Task: estimate the r²SCAN+U result for Na₃Fe₄O₈ (R3̄m).
Answer: density 4.15 g/cm3, energy relative to competing phases 31 meV atom⁻¹ and total DOS at the Fermi energy 0.12 per eV per atom

Task: estimate the r²SCAN result for Rb₅Lu(O₂)₄ (I4̄).
Answer: volume per atom 19 Å^3/atom

Experimentally, Ba2CdB6O12 (R-3) has a band gap of 4.59 eV (powder, UV-vis-NIR diffuse reflectance).
Task: estimate the G0W0 with the Bethe-Salpeter equation (from r²SCAN) result for Ba₂CdB₆O₁₂ (R3̄) (remark: estimated for the indirect exciton, with the direct one at 6.93 eV).
Answer: calculated optical bandgap at the G0W0/BSE level 6.39 eV

Task: estimate the r²SCAN result for Sr₂CoSbO₆ (P2₁/c).
Answer: saturation magnetisation μ_0M_s 0.00 T and energy of the lowest non-ferromagnetic order relative to the ferromagnetic state -67 meV per magnetic atom

Task: estimate the HSE result for KRuO₃ (R3̄).
Answer: volume per atom 15 Å^3/atom

Q: What does r²SCAN+D4 give for (SeCl₃)(SeO₃Cl) (P3)?
A: The E_form is -0.4 eV atom⁻¹.

Task: estimate the r²SCAN result for K₃Li₂Be₆F₁₇ (R3).
Answer: E_form -3.4 eV atom⁻¹

Task: estimate the r²SCAN result for KPt₂Ge₂ (I4/mmm).
Answer: density 8.48 g/cm3, energy relative to competing phases 55 meV atom⁻¹, energy of cohesion 4.46 eV atom⁻¹ and total DOS at the Fermi energy 0.49 per eV per atom

Task: estimate the r²SCAN result for Lu2MgTiO6 (C2/m).
Answer: density 8.00 g/cm3, energy relative to competing phases 90 meV atom⁻¹ and energy of cohesion 6.68 eV atom⁻¹

Q: What does r²SCAN+rVV10 give for TaS₈ (P1)?
A: The calculated band gap E_g is 0.6 eV.

Q: What does r²SCAN give for TlMnTe2 (I-4m2)?
A: The calculated band gap E_g is 0.0 eV.

Task: estimate the r²SCAN result for CsNaV₂O₆ (I4/m).
Answer: density 3.12 g/cm3, energy relative to competing phases 44 meV atom⁻¹ and energy of cohesion 5.30 eV atom⁻¹

Task: estimate the r²SCAN+U result for orthorhombic RbFeO₂.
Answer: calculated lowest direct bandgap 3.66 eV

Q: What does r²SCAN+rVV10 give for KCoS₂ (I4̄m2)?
A: The volume per atom is 21 Å^3/atom.

Task: estimate the r²SCAN result for Zn₄AlSbTe₄ (I4̄).
Answer: E_form -0.5 eV atom⁻¹

Task: estimate the r²SCAN result for W₄Co₁₁Al₅ (I4/m).
Answer: volume per atom 12 Å^3/atom